DFT results

* ScZn2(001) in I4_1/amd, d_slab = 5.9 Å: DFT (LDA) theoretical bandgap energy 0.00 eV
* α-Al2O3 in R-3c: PBE0@PBE theoretical bandgap energy 8.47 eV; vs measured: band gap 9.0 eV
* Cs2GeCl6 (cesium hexachlorogermanate) in Fm-3m: DFT-PBEsol theoretical bandgap energy 2.11 eV
* Al3As3In3P2Sb(10-10) in P31m, d_slab = 6.2 Å: DFT-PBEsol theoretical bandgap energy 0.83 eV
* AuBiO3(010) in Ama2, d_slab = 13.2 Å: DFT (LDA) theoretical bandgap energy 0.69 eV
* RuCo2 in P-3m1, (0001) surface, 12.5 Å film: DFT (LDA) theoretical bandgap energy 0.00 eV
* HfO2 (hafnium oxide), (100)-oriented film, roughly 7 angstroms thick: DFT-PBEsol theoretical bandgap energy 3.74 eV
* SiO2 in Cc, (010) surface, 13.2 Å film: HSE06@PBE theoretical bandgap energy 3.49 eV; vs measured: bulk SiO2 (amorphous, fused silica): band gap 9.0 eV (298 K)